Calculations on the (001) face of orthorhombic NiGe (Pnma, #62) (8.6 Å film) with GGA-PBE yield an electron work function of 4.5 eV.
With r²SCAN, we obtain for the (001) face of vaesite (NiS2) (5.5 Å film) an electron work function of 5.1 eV.
With rev-vdW-DF2, we obtain for a 2D sheet of CrOCl (Pmmn, #59) (1 layer) an electron effective mass of 0.97 m₀.
With PBE+D3(BJ), we obtain for neutral Ga_i in LiGaAsI (R3m, #160) (28-atom cell, from the pure elements) (remark: doubtful: it includes the strain energy of another functional's geometry) an E_f of 1.5 eV.
With DFT-LDA, we obtain for the (100) face of Sc2S2Se (I-4m2, #119) (11.3 Å film) a surface formation energy of 0.6 J m-2.
With GGA-PBE, we obtain for CdNiSe2 (R3m, #160) a magnetic moment of 0.3 μB/atom.
Calculations on the (10-10) face of Li5Bi (R32, #155) (9.1 Å film) with GGA-PBE yield a surface formation energy of 0.4 J m-2.
Calculations on N_C (site 2 of 2) in Si2CGe (R3m, #160) (1 in 8) with GGA-PBE (remark: doubtful: it includes the strain energy of another functional's geometry) yield an energy of substitution of 0.0 eV.
With DFT-LDA, we obtain for a 2D sheet of 2H-WSSe (2 layers) (remark: doubtful) an EA of 3.6 eV.
Calculations on ordered Ge1.5Sn1.5N4 (P-6, #174) with PBE0 yield a calculated largest eigenvalue gap in the neighborhood of the Fermi level of 2.520 eV and a calculated energy separation between the highest filled and lowest empty states of 2.520 eV.
Calculations on the (010) face of SnSi2CGe2 (Imm2, #44) (7.7 Å film) with GGA-PBEsol yield a DOS within ~0.2 eV of EF of 0.406 states/eV per atom.
Calculations on neutral v_C (site 1 of 5) in HfTa2Nb2C5 (Cm, #8) (30-atom cell) with revPBE yield a DOS within ~0.4 eV of EF of 0.324 states/eV per atom.
Calculations on Sb_Mo (next to 3 S and 3 Te) in ordered MoS0.5SeTe0.5 (P3m1, #156) (12.5% Sb) with PBE+D3(BJ) yield a cell length a of 3.330 Å, a c lattice constant of 12.94 Å, an average distance from the impurity site to the 6 nearest atoms of 2.818 Å and a relative variation of the volume per atom of 3.502 %.
With GGA-PBEsol, we obtain for ordered InSb0.75P0.25 (P-43m, #215) (remark: doubtful) an isotropic shear modulus μ (Hill approximation) of 15.49 GPa, a polycrystalline Young's modulus (Hill) of 41.92 GPa, a maximum phonon frequency at Γ (simulation cell) of 269.4 1/cm, a νH of 0.353, a Vickers hardness HV from an empirical formula of 2.340 GPa and a polycrystalline P-wave velocity of 3.511 km/s.
Calculations on neutral v_Ga in ordered In0.5Ga0.5P0.5As0.5 (R3m, #160) (28-atom cell) with GGA-PBE yield an average displacement of first-nearest-neighbor atoms away from the defect site of -0.207 Å and a maximum change in position of a host atom of 0.295 Å.
When WS2 (R3m) is measured, the ionisation energy is 5.74 eV (film, 1 layer). Calculations on a 2D sheet of WS2 (P6_3/mmc, #194) (2 layers) with GGA-PBEsol yield an ionization energy of 5.3 eV.